ZnIn2Se2Te2 in #5 by HSE06@PBE → calculated lowest direct bandgap 1.303 eV
Ga2AlAs3 in #44, +1.6% uniaxial deformation along [010] by r2SCAN → calculated lowest direct bandgap 1.353 eV
Ga4PAs3 in Pm, at 2 GPa by PBEsol → calculated lowest direct bandgap 0.784 eV; vs experiment: Ga4PAs3 (alloy, F-43m): band gap = 1.72 eV (film, photoluminescence)
GeBiSbTe4 in R-3m, +2% uniaxial strain along [1-100] by rVV10 → calculated lowest direct bandgap 0.303 eV; vs experiment: unstrained GeBiSbTe4 (trigonal, R-3m): band gap = 0.2 eV
beta-carborundum, -1% uniaxial deformation along [001] by vdW-DF-cx → calculated lowest direct bandgap 4.481 eV; vs experiment: unstrained SiC (cubic, F-43m): smallest direct gap = 6.0 eV (300 K)
SrFe2TiO6 in #146 by HSE06 → calculated lowest direct bandgap 3.255 eV, largest atomic spin magnetic moment 4.109 μ_B
RbKSn2O3 in #166, (0001)-plane biaxial strain: +0.5% by GLLB-SC → calculated lowest direct bandgap 2.284 eV
lithium hexafluorostannate in #162, +0.5% uniaxial deformation along [11-20] by r2SCAN → calculated lowest direct bandgap 6.357 eV
molybdenum(IV) selenide, two-dimensional structure, in the MoS2 lattice by MS2 → calculated lowest direct bandgap 2.039 eV
BAl2N3 in #156 by GW (G₀W₀@PBEsol) → calculated lowest direct bandgap 5.588 eV
GaAlO3 in #167 by HSEsol → calculated lowest direct bandgap 4.731 eV; vs experiment: GaAlO3 (alloy, R-3c): band gap = 6.45 eV (film, XPS energy-loss onset)
TlGa2AlP4 in #8, P = 1.5 GPa by HSE06@PBE → calculated lowest direct bandgap 1.901 eV
rock-salt MgSe in Fm-3m by r2SCAN+D3(BJ) → calculated lowest direct bandgap 3.588 eV; vs experiment: MgSe (zincblende, F-43m): band gap = 4.0 eV
TiSSe in #156, in the SnSSe lattice by PBE+D3(BJ) → calculated lowest direct bandgap 0.214 eV
TiGeO4 in #65, in the SnGeO4 lattice by HSE06 → calculated lowest direct bandgap 2.537 eV
Cs2Ge2Cl3Br3 in P4mm, on the lattice of Cs2Sn2Cl3Br3 by HSE06@PBE → calculated lowest direct bandgap 1.733 eV